{"formula": "zirconium diselenide", "case": "atomically thin sheet, uniaxial strain εxx = -2.4%, x ∥ shortest lattice vector", "xc": "MACE-MPA-0 (machine-learned potential)", "remark": "without LO-TO splitting", "highest zone-center phonon [cm-1]": 241}
{"formula": "AlAg", "sg": "P6̄m2, #187", "case": "under uniaxial strain of +2.4% in the [0001] direction, other dimensions fixed", "xc": "SevenNet-0 (machine-learned potential)", "remark": "without LO-TO splitting", "highest zone-center phonon [cm-1]": 217}
{"formula": "AgCaAs", "sg": "P6̄2m, #189", "xc": "r²SCAN", "remark": "without LO-TO splitting", "highest zone-center phonon [cm-1]": 237}
{"formula": "PdSr₂O₃", "sg": "Immm, #71", "case": "-0.75% isotropic strain within the (100) plane", "xc": "PBE", "remark": "without LO-TO splitting", "highest zone-center phonon [cm-1]": 625}
{"formula": "molybdenum ditelluride", "case": "atomically thin sheet, -1% in-plane biaxial strain", "xc": "LDA", "remark": "without LO-TO splitting", "highest zone-center phonon [cm-1]": 301}
{"formula": "wurtz-stannite SnCdLi₂S₄", "xc": "PBEsol", "remark": "without LO-TO splitting", "highest zone-center phonon [cm-1]": 397}
{"formula": "Ge₂As₂Te₅", "sg": "P3̄m1, #164", "case": "under biaxial strain of +2.4% in the (0001) plane, other dimensions fixed", "xc": "LDA", "remark": "without LO-TO splitting", "highest zone-center phonon [cm-1]": 184}
{"formula": "ordered WS₁.₅Se₀.₅", "sg": "P3m1, #156", "xc": "PBE+D3(BJ)", "remark": "without LO-TO splitting", "highest zone-center phonon [cm-1]": 430}
{"formula": "ThRu2Ge2", "sg": "I4/mmm", "case": "+1.6% uniaxial strain along [110], other dimensions held", "xc": "r²SCAN", "remark": "without LO-TO splitting", "highest zone-center phonon [cm-1]": 278}
{"formula": "GeBi₂Te₄", "case": "atomically thin sheet", "xc": "PET-OMAD-S (machine-learned potential)", "remark": "without LO-TO splitting", "highest zone-center phonon [cm-1]": 173}
{"formula": "tantalum tetratelluride", "sg": "P4/mcc, #124", "xc": "LDA", "remark": "without LO-TO splitting", "highest zone-center phonon [cm-1]": 186}
{"formula": "L12 Pd₃Ti", "xc": "RPBE", "remark": "without LO-TO splitting", "highest zone-center phonon [cm-1]": 199}
{"formula": "ordered Zn₀.₅Cd₀.₅Ga₀.₅Al₁.₅O₄", "sg": "R3m, #160", "case": "+1.5% isotropic strain within the (0001) plane", "xc": "PBEsol", "remark": "without LO-TO splitting", "highest zone-center phonon [cm-1]": 771}
{"formula": "ordered Mg₀.₅Zn₀.₅O", "sg": "P4̄m2, #115", "case": "[100]–[001] shear strain: +4.5%", "xc": "PBE", "remark": "without LO-TO splitting", "highest zone-center phonon [cm-1]": 522}
{"formula": "ordered Ge₀.₇₅Si₀.₂₅", "sg": "C2/m, #12", "case": "+1% axial strain in the [001] direction", "xc": "GFN1-xTB (tight binding)", "remark": "without LO-TO splitting", "highest zone-center phonon [cm-1]": 417}
{"formula": "Ag₂Mg₃Te₄", "sg": "P4̄3m, #215", "xc": "PBEsol", "remark": "without LO-TO splitting", "highest zone-center phonon [cm-1]": 256}
{"formula": "marcasite-type osmium diphosphide", "case": "under uniaxial strain of +2% in the [100] direction, other dimensions fixed", "xc": "PBEsol", "remark": "without LO-TO splitting", "highest zone-center phonon [cm-1]": 524}
{"formula": "HfWCSi", "sg": "R3m, #160", "xc": "MACE-MPA-0 (machine-learned potential)", "remark": "without LO-TO splitting", "highest zone-center phonon [cm-1]": 486}
{"formula": "Na5PH2", "sg": "P4/mmm", "xc": "PET-OMat-S+D3(BJ) (machine-learned potential)", "remark": "without LO-TO splitting", "highest zone-center phonon [cm-1]": 781}
{"formula": "ordered In₀.₅Al₀.₅P", "sg": "P4̄m2, #115", "xc": "PBE", "remark": "without LO-TO splitting", "highest zone-center phonon [cm-1]": 401}
{"formula": "MgS", "sg": "P3m1", "case": "+1% biaxial strain in the (0001) plane", "xc": "PBE", "remark": "without LO-TO splitting", "highest zone-center phonon [cm-1]": 403, "experiment": "unstrained MgS (Fm-3m): highest zone-centre phonon = 240 cm⁻¹ (infrared spectroscopy)"}
{"formula": "Co₆NiMn", "sg": "P4/mmm, #123", "xc": "MEAM (force field)", "remark": "without LO-TO splitting", "highest zone-center phonon [cm-1]": 283}
{"formula": "Zn2SSe", "sg": "P3m1", "case": "+2% biaxial strain in the (0001) plane, other dimensions held", "xc": "LDA", "remark": "without LO-TO splitting", "highest zone-center phonon [cm-1]": 307}
{"formula": "SmO", "sg": "Fm3̄m, #225", "xc": "SevenNet-l3i5 (machine-learned potential)", "remark": "without LO-TO splitting", "highest zone-center phonon [cm-1]": 278}